AlRuTa [I4mm] / LDA / calculated bandgap 0.00 eV
CoGaAl2 [Cmcm] / LDA / formation energy per atom -0.36 eV atom⁻¹
Ag3Cl2At [Imm2] / r²SCAN+SOC / calculated direct band gap 0.938 eV
Ta4W [R-3m] / AM05 (remark: without LO-TO splitting) / highest Γ-point phonon frequency 178 1/cm
GaNaK2I4 [P2/m] / PET-OMat-S (machine-learned potential) / lowest ω_opt(Γ) (< 0 if imaginary) 30.92 1/cm
VZrTaO6 [P42nm] / HSE (remark: doubtful: it includes the strain energy of another functional's geometry) / formation energy per atom -3.11 eV atom⁻¹
Zn6GeO8 [Fm-3m] / r²SCAN / electron effective mass 0.25 m_0
ZnPdTi2 [I4/mmm] / HSE / calculated bandgap 0.00 eV
L10 CoPt [P4/mmm], +2.4% uniaxial strain along [110], other dimensions held / r²SCAN / DOS near E_F (about ±0.2 eV) 0.807 states/eV per atom / mean Fermi velocity ⟨v_F⟩ 4.370 10⁵ m/s / spin polarisation near the Fermi level -64.50 % / maximum site-projected spin moment 2.202 μ_B / strain-induced change in total energy 7.119 meV atom⁻¹ / uniaxial stress σ (positive in tension) 5.961 GPa [measured: CoPt (P4/mmm): ordered moment 1.7 μB (for Co, on a powder)]
Ga3Zn2Mg [Cmmm] / OFR2 / DOS near E_F (about ±0.2 eV) 0.339 states/eV per atom
lithium thioantimonate [I-42m] / PET-MAD-S 1.6 (machine-learned potential) / V/N 21.8 Å3/atom
SnCdAu2SeSTe2 [Cm] / GGA-PBEsol / V/N 28.4 Å3/atom
SnMnBr6 [R-3] / HISS / V/N 28.8 Å3/atom
Al2Ga3As4Sb [Imm2] / PET-OMat-S (machine-learned potential) / bulk modulus 58 GPa
SnCuAg [P-6m2] / GGA-PBEsol / DOS near E_F (about ±0.2 eV) 0.278 states/eV per atom / mean Fermi velocity ⟨v_F⟩ 9.538 10⁵ m/s / second-order elastic constant C11 131.3 GPa / second-order elastic constant C12 112.0 GPa / second-order elastic constant C13 60.81 GPa / second-order elastic constant C33 120.6 GPa
Cu3Ag5 [P4/mmm], uniaxial strain ε = -0.75% along [110] / EAM (force field) / V/N 15.0 Å3/atom